DFT results

compound & symmetry & system & method & remark & result & experiment \\
\hline
SnP3 & R-3m & - & r2SCAN & - & formation energy -0.03 eV/atom & - \\
tetragonal TiH$_{2}$ & - & - & r2SCAN, from the Fermi surface & - & mean plasma frequency 3.28 eV & - \\
BiGeAsO$_{6}$ & P312, trigonal & - & r2SCAN & - & Fröhlich coupling α of the electrons 1.84; binding of the electrons' large polaron 111.2 meV; Fröhlich coupling α of the holes 2.16; binding of the holes' large polaron 132.2 meV; mean energy of the longitudinal polar phonons 59 meV; electronic permittivity behind the polarons 4.67 & - \\
CdO & P42/mnm & - & HSE06 & - & volume 17.1 Å³/atom & CdO (Fm-3m): volume = 12.94 Å³/atom (diffraction) \\
CdMg$_{2}$ & Pnma, orthorhombic & - & r2SCAN, for the best-conducting or the mean polarisation & above a zero of ε1 at 0.97 eV that is too damped to count & energy of the lowest plasmon for the best-conducting or the mean polarisation 9.37 eV & - \\
K$_{2}$S$_{2}$ & P$\bar{6}$2m, hexagonal & - & r2SCAN+rVV10 & - & net magnetic moment 0.00 μB/atom & - \\
InMgF$_{3}$ & Pm$\bar{3}$m, cubic & - & r2SCAN with independent particles and HSE06's gap & - & electronic permittivity by independent particles 3.53; Abbe number 16.2; spread of the onset of absorption between polarisations 0.00 eV; absorption coefficient at 589 nm 0.00 per μm & - \\
PbTlSF & R3m, rhombohedral & - & r2SCAN+rVV10 & - & net magnetic moment 0.00 μB/atom & - \\
SnRbSiH & P3m1, trigonal & temperature: 300, bands: hse06, carriers: electrons, doping: 19 & AMSET (r2SCAN's bands fitted to HSE06's, with spin-orbit coupling) & - & mobility of electrons at 300 K by AMSET 608 cm²/(V s); mobility of electrons at 300 K by AMSET along the second-best axis 858 cm²/(V s); share of polar phonons in the pure crystal's scattering of electrons at 300 K 85 %; rate at which polar phonons scatter electrons in the pure crystal at 300 K 21.2 per ps; mobility with 10¹⁹ electrons per cm³ at 300 K by AMSET 449 cm²/(V s); conductivity with 10¹⁹ electrons per cm³ at 300 K by AMSET 719 S/cm & - \\
Be$_{2}$CuLi & Fm$\bar{3}$m, cubic & - & PBEsol & - & computed band gap 0.00 eV & - \\
InGa2AsTe3 & Cm & - & r2SCAN+rVV10 & - & computed band gap 1.10 eV & - \\
CdI2-type SiS$_{2}$ & - & - & a calculation of masses (PBEsol's bands fitted to HSE06's, without spin-orbit coupling) & - & assured density-of-states mass of the electrons in HSE06 2.39 mₑ & - \\
BeNbB & I4$_{1}$md, tetragonal & - & r2SCAN & - & formation energy -0.72 eV/atom & - \\
PbNa$_{2}$TeO$_{6}$ & R$\bar{3}$, rhombohedral & - & r2SCAN & - & volume 12.3 Å³/atom & - \\
InHgY$_{3}$Br$_{12}$ & C2, monoclinic & - & r2SCAN+rVV10 & - & formation energy -1.71 eV/atom & - \\
Sn$_{2}$Sb$_{2}$Te$_{5}$ & R$\bar{3}$m, rhombohedral & - & r2SCAN+rVV10 & - & formation energy -0.19 eV/atom & - \\
Ba$_{2}$SrNbO$_{6}$H & P2$_{1}$, monoclinic & - & DD-r2SCANH with spin-orbit coupling & - & computed band gap 6.22 eV & - \\
ZnSiO$_{3}$ ilmenite & - & - & HSE06 & - & computed band gap 5.97 eV & - \\
Mo$_{3}$P & I$\bar{4}$2m, tetragonal & - & r2SCAN & - & density 9.16 g/cm³; energy above competing phases -2 meV/atom; cohesive energy 5.43 eV/atom; states at Fermi level 0.70 per eV per atom & density = 9.14 g/cm³ (tetragonal) \\
YZnAl & P-62m & - & PBEsol & - & formation energy -0.42 eV/atom & - \\
NiCs$_{3}$Ge$_{4}$ & Pmmn, orthorhombic & - & r2SCAN+rVV10 & - & density 4.59 g/cm³; cohesive energy 3.14 eV/atom; states at Fermi level 0.255 per eV per atom & - \\
Pb$_{2}$GaMg$_{6}$ & P$\bar{6}$2m, hexagonal & - & r2SCAN & - & net magnetic moment 0.00 μB/atom & - \\
PdBaH$_{3}$ & Pm$\bar{3}$m, cubic & temperature: 300 & PET-OMAD, anharmonic (SCPH), at 300 K, on a structure that the potential relaxed and DFT didn't & - & volume at 300 K by SCPH in a learned potential 12.53 Å³ per atom & - \\
Ga$_{2}$PbTe$_{4}$ & I$\bar{4}$, tetragonal & - & DD-RSH-CAM with spin-orbit coupling & - & computed band gap 1.06 eV & - \\
2H-MoSeS & P6$_{3}$mc, hexagonal & - & r2SCAN+D4, averaged at 300 K & - & mean hole mass 0.85 mₑ & - \\
Pt$_{2}$H & R3m, rhombohedral & - & r2SCAN with spin-orbit coupling & - & mean spin splitting at the Fermi level in r2SCAN 86 meV & - \\
rock-salt TiC & Fm-3m & - & PBEsol & - & rise of the phonon-limited resistivity with temperature at 300 K 0.57 % per K & - \\
BaMg2Bi2 & P-3m1 & - & r2SCAN+rVV10 & - & density 5.94 g/cm³; energy above competing phases -98 meV/atom; cohesive energy 2.97 eV/atom & density = 5.95 g/cm³ (Al2CaSi2 type, X-ray density) \\
sphalerite-type CdTe & - & - & r2SCAN & - & static dielectric constant 10.7 & static permittivity = 10.2 (zincblende, 300 K) \\
In$_{2}$Mg$_{3}$P$_{4}$ & P$\bar{3}$m1, trigonal & - & r2SCAN & - & density 3.49 g/cm³; energy above competing phases 140 meV/atom; cohesive energy 3.09 eV/atom & - \\
BaMg2Ag2 & I4/mmm & - & r2SCAN & - & formation energy -0.21 eV/atom & - \\
Al$_{2}$Li$_{2}$Si & I4$_{1}$/amd, tetragonal & - & r2SCAN & - & volume 16.9 Å³/atom & - \\